First-principles data

When a neutral C-site vacancy (V_C) (site 4 of 4) in AgC₄NH₃I (P1̄) (60-site supercell) is calculated with PBEsol+D3(BJ), the computed largest gap near E_F is 1.195 eV and the computed E_LUMO − E_HOMO is 1.195 eV. In the lab, undoped AgC4NH3I (P-1) shows an optical gap of 2.92 eV (powder, diffuse reflectance).